[SevenNet-l3i5 (machine-learned potential)] Co2Pd3Si10 [I4/mmm] (remark: doubtful: it relaxed to a cell whose proportions differ from the given one's by over 8%): mean atomic volume = 15 Å^3/atom
[rigid-ion Morse (force field)] cubic BaSnO3 [Pm-3m], -0.5% uniaxial strain along [111]: mean atomic volume = 14 Å^3/atom [measured: unstrained BaSnO3 (Pm-3m): volume = 13.87 Å³/atom (diffraction)]
[PBE] cobalt nickel silicide CoNi₃Si₈ [Cmmm], -3% uniaxial strain along [001]: mean atomic volume = 13 Å^3/atom
[PBEsol] layered perovskite Sr₂MoO₄ [I4/mmm]: mean atomic volume = 14 Å^3/atom
[rSCAN] ScNbN₂Br₂ [P6̄m2]: mean atomic volume = 19 Å^3/atom
[PET-OMAD-S (machine-learned potential)] Pb₄SeTe₃ [R3̄m]: mean atomic volume = 32 Å^3/atom
[PBEsol] Ni-Cu-Zn compound Ni₂CuZn₃ [P4/mmm], -1% biaxial strain in the (110) plane: mean atomic volume = 12 Å^3/atom
[PET-OMAD-S (machine-learned potential)] Hf-Ga compound HfGa₈ [I4/mmm]: mean atomic volume = 17 Å^3/atom
[PBE] wurtzite MgTe, +0.5% biaxial strain in the (0001) plane: mean atomic volume = 35 Å^3/atom [measured: unstrained MgTe (P63mc): volume = 33.00 Å³/atom (diffraction)]
[PBEsol] BaCaMg4P4 [P2/m], +1% biaxial strain in the (100) plane: mean atomic volume = 23 Å^3/atom
[PET-OMat-S (machine-learned potential)] titanium vanadium silicide TiVSi₄ [Amm2]: mean atomic volume = 14 Å^3/atom
[PBE] FePd6Au [P4/mmm]: mean atomic volume = 15 Å^3/atom
[PET-OMat-S (machine-learned potential)] barium zirconium lead oxide Ba₂ZrPbO₆ [Fm3̄m], -0.75% biaxial strain in the (111) plane: mean atomic volume = 16 Å^3/atom
[PBE] Cd₂SSe [P4̄m2], -1.2% biaxial strain in the (001) plane: mean atomic volume = 27 Å^3/atom
[MACE-MPA-0 (machine-learned potential)] MgPbSn2O6 [P4/mmm]: mean atomic volume = 13 Å^3/atom
[PBE] ZrSiC₂ [P3m1], P3m1 order with 25% unlike pairs: mean atomic volume = 13 Å^3/atom